Computed values

Compound & Space group & System & Functional & Remark & Calculated band gap [eV] & experiment \\
\hline
(0 1 0)-oriented monoclinic ordered Hg0.25Zn0.75Te surface & Cm & 10.9 Å slab & hybrid DFT (HSE06) & - & 2.02 & - \\
(0 1 0)-oriented double perovskite Ca2AlTaO6 surface & - & 5.4 Å slab & hybrid DFT (HSE06) & - & 4.59 & - \\
(0 1 0)-oriented orthorhombic intermetallic Zr2ZnAl surface & Amm2 & 10.1 Å slab & hybrid DFT (HSE06) & - & 0.00 & - \\
hexagonal V4AuC2S & P-6m2 & - & HISS & - & 0.00 & - \\
hexagonal tin oxide (SnO2) & P6_322 & - & PBEsol+D3(BJ) & - & 2.11 & SnO2 (P42/mnm): band gap 3.6 eV (n-type) \\
tetragonal scandium titanium phosphide (ScTiP) & P4/nmm & - & HSEsol & - & 0.00 & - \\
BaMgO2 & P4/nmm & - & HISS & - & 4.83 & - \\
(0 1 0)-oriented orthorhombic GeSi3C3Sn surface & Amm2 & 6.9 Å slab & hybrid DFT (HSE06) & - & 0.00 & - \\
(0 0 1)-oriented tetragonal intermetallic CrAl8 surface & I4/mmm & 3.9 Å slab & hybrid DFT (HSE06) & - & 0.00 & - \\
tetragonal sodium cobalt oxide (Na3CoO2) & P4_2/mnm & (1 0 0) slab, 9.3 Å slab & DFT (PBEsol) & - & 0.42 & - \\
ZrNH & F-43m & - & DFT-LDA & - & 1.59 & - \\
TaW2Mo & F-43m & (110) surface, 11.2 Å film & r2SCAN+SOC & - & 0.00 & - \\
(1 0 0)-oriented monoclinic intermetallic Au4Ag3In2 surface & C2/m & 8.8 Å slab & TM & - & 0.00 & - \\
trigonal chromium iron antimonide (CrFe3Sb4) & P-3m1 & (10-10) slab, 10.2 Å slab & hybrid DFT (HSE06) & - & 0.00 & - \\
triclinic aluminum gallium selenide (AlGa2Se3) & P-1 & - & HSE06+D3(BJ) & - & 1.79 & - \\
CdIn2SiAs4 & I-42m & - & DFT (r2SCAN) & - & 0.59 & - \\
trigonal PoSbBr & P3m1 & nanosheet, thickness of 2 layers & r2SCAN+D3(BJ) & doubtful & 0.28 & - \\
Ti3NiAl6 & Amm2 & - & MVS & - & 0.00 & - \\
calcium iridium phosphide (CaIrP) & - & thin (100)-oriented layer, around 8 Å in thickness, indices relative to the ordered structure's axes & DFT-LDA & - & 0.00 & - \\
(0 0 1)-oriented orthorhombic intermetallic W4Mo4Cr surface & Fmmm & 13.2 Å slab & DFT (PBEsol) & - & 0.00 & - \\
(1 0 0)-oriented tetragonal intermetallic Pt2AuGa2 surface & P4/mbm & 3.7 Å slab & DFT (PBEsol) & - & 0.00 & - \\
monoclinic barium zirconium phosphide (BaZrP2) & C2/m & - & DFT-LDA & - & 0.00 & - \\
HfGeO4 & P-421m & (100) surface, 6.9 Å film & rSCAN & - & 3.88 & - \\
CdI2-type CoBr2 & - & nanosheet, 1-layer slab & hybrid DFT (HSE06) & - & 3.48 & CoBr2 (P-3m1): band gap 3.0 eV (film, 1 layer, scanning tunnelling spectroscopy) \\